Computed values

crystal & symmetry & case & functional & calculated minimum direct band gap [eV] & observed \\
\hline
InGaBN$_{3}$ & Cm & constrained to the InAlBN$_{3}$ lattice & DFT (PBEsol) & 1.370 & - \\
PbO & - & ultrathin sheet & r2SCAN meta-GGA & 2.816 & - \\
GaSc3O6 & R3 & +2% biaxial strain in the (0001) plane & DFT (PBEsol) & 4.146 & - \\
WMoS$_{2}$Se$_{2}$ & P$\bar{6}$m2 & uniaxial strain ε = +0.5% along [1$\bar{1}$00] & r²SCAN+D3(BJ) & 0.646 & WMoS2Se2 (alloy, P63/mmc): optical gap = 1.74 eV (nanostructure, UV-Vis absorbance) \\
α-PbO2-type SnO2 & Pbcn & - & DFT (PBEsol) & 1.218 & SnO2 (Pbcn): band gap = 3.74 eV (film, optical transmission) \\
MgZn$_{3}$Te$_{4}$ & P6$_{3}$mc & constrained to the Zn$_{3}$CdTe$_{4}$ lattice & HSE06@PBE & 2.285 & unstrained MgZn3Te4 (alloy, F-43m): band gap = 2.4 eV (UV-vis-NIR transmittance) \\
W3MoS8 & P-6m2 & +1.2% shear strain between [0001] and [11-20] & HSE06@PBE & 2.051 & Mo0.25W0.75S2 (alloy, P63/mmc): band gap = 2.27 eV (1 layer, 300 K, scanning tunnelling spectroscopy) \\
BaAg$_{2}$ZrTe$_{4}$ & Cmm2 & - & HSE03 & 2.070 & - \\
AlNbO$_{4}$ & I4$_{1}$/a & - & DFT (PBE) & 3.052 & - \\
alpha-MgSO$_{4}$ & - & uniaxial strain ε = +1.6% along [010] & DFT (PBEsol) & 5.635 & - \\
VNbO5 & Pm & +0.8% biaxial strain in the (001) plane & DFT (PBE) & 1.385 & - \\
AlBN$_{2}$ & P3m1 & 2 GPa & HSE06@PBE & 6.588 & - \\